When ZrO2 (P21/c) is measured, the bulk modulus is 210 GPa (ZrO2 type, 7-coordinated). BEEF-vdW predicts that monoclinic zirconia [P2₁/c] has a bulk modulus of 180 GPa.

Experiment gives BiCuOSe (P4/nmm) a bulk modulus of 83 GPa (powder, synchrotron XRD in diamond anvil cell). r²SCAN0 gives bismuth copper oxyselenide [P4/nmm] a bulk modulus of 93 GPa.

Experimentally, IrAs3 (Im-3) has a bulk modulus of 150 GPa (skutterudite). r²SCANh predicts that skutterudite iridium triarsenide has a bulk modulus of 151 GPa.

When AgAuTe4 (P2/c) is measured, the bulk modulus is 41.1 GPa (low-pressure monoclinic P2/c, single crystal, 300 K, high-pressure XRD). rVV10 gives sylvanite (AgAuTe₄) a bulk modulus of 35 GPa.

Experimentally, CdTe (F-43m) has a bulk modulus of 42 GPa (cubic ZnS type, mean cation polyhedral modulus, equals crystal's by symmetry). MS2 predicts that cadmium telluride has a bulk modulus of 40 GPa.

When GdB6 (Pm-3m) is measured, the bulk modulus is 190 GPa (single crystal, 298 K, X-ray compression). B3LYP gives gadolinium hexaboride [Pm3̄m] a bulk modulus of 176 GPa.

In experiments on YbP (Fm-3m), the bulk modulus is 104 GPa (295 K, synchrotron powder X-ray diffraction under pressure). PBE+D3 gives ytterbium phosphide [Fm3̄m] a bulk modulus of 72 GPa.

When ScAlO3 (Pnma) is measured, the bulk modulus is 232 GPa (orthorhombic perovskite, 298 K). PBEsol gives scandium aluminate perovskite a bulk modulus of 219 GPa.

When B4C (R-3m) is measured, the bulk modulus is 255 GPa. PBE+D3 gives boron carbide [Cm] a bulk modulus of 243 GPa.

When CuCl (F-43m) is measured, the bulk modulus is 39.33 GPa (zincblende, single crystal, adiabatic, ultrasonic pulse). AFQMC, under hydrostatic pressure predicts that zinc-blende copper(I) chloride (r²SCAN-relaxed geometry) (remark: in a supercell of 8 atoms, carried to the infinite crystal by the RPA) has a bulk modulus of 56 GPa.

Measurements on Ca(OH)2 (P-3m1) find a bulk modulus of 32.4 GPa (trigonal portlandite (brucite group), single crystal, Brillouin spectroscopy). revPBE gives Ca(OH)2 [P-3m1] a bulk modulus of 14 GPa.

When Ni2SiO4 (Fd-3m) is measured, the bulk modulus is 214 GPa (spinel (γ), 298 K, isothermal, K0' set to 4.0, X-ray diffraction). revPBE predicts that nickel orthosilicate [Fd3̄m] has a bulk modulus of 185 GPa.